DFT results

B8 BaO (biaxial ε∥ = -3%, (11-20) plane) was studied in MACE-MPA-0 (machine-learned potential), where its V/N equals 20.9 Å³/atom. Sn2Co2Ba (space group I4/mmm, No. 139) was studied in r²SCAN, where its V/N equals 23.6 Å³/atom. AlWO4 (space group C2/m, No. 12) (biaxial ε∥ = +1%, (001) plane) was studied in PET-OMAD-S+D3(BJ) (machine-learned potential), where its V/N equals 9.9 Å³/atom. In experiments on unstrained AlWO4 (C2/m), the volume is 9.78 Å³/atom (diffraction). Within r²SCAN, CdPd2Pt2 (space group Immm, No. 71) is found to have a V/N of 15.8 Å³/atom. Within r²SCAN+D3(BJ)-ATM, ordered Cd0.25Zn0.75O (space group R3m, No. 160) (biaxial ε∥ = -2.4%, (11-20) plane) is found to have a V/N of 12.4 Å³/atom. ordered In0.25Al0.75P0.5Sb0.5 (space group P3m1, No. 156) was studied in HISS, where its V/N equals 25.7 Å³/atom. AlGaSrSe4 (space group P4/nbm, No. 125) was studied in PBEsol+D3, where its V/N equals 25.5 Å³/atom. Within r²SCAN, Zr2La2O5Se2 (space group I4/mmm, No. 139) (under an applied pressure of 6 GPa) is found to have a V/N of 18.0 Å³/atom.